Simulation summary

Zr3Sn (Pm-3m) by r²SCAN+rVV10 => shear modulus 41 GPa, Young's modulus 109 GPa
tetragonal Al<sub>2</sub>Ge<sub>3</sub>P<sub>8</sub>Zn<sub>3</sub> (P-4, tetragonal) by r²SCAN => calculated band gap 1.5 eV
tetragonal rubidium niobate (P4mm, tetragonal) by r²SCAN => volume 16 Å³/atom; vs lab value: RbNbO3 (P-1): volume 17.27 Å³/atom (diffraction)
CsNiO2 (Cmce), temperature: 300 by Boltzmann equation in r²SCAN+U => mean width of the phonons, as a share of their frequency, at 300 K by the Boltzmann equation in r2SCAN+U 53.8 %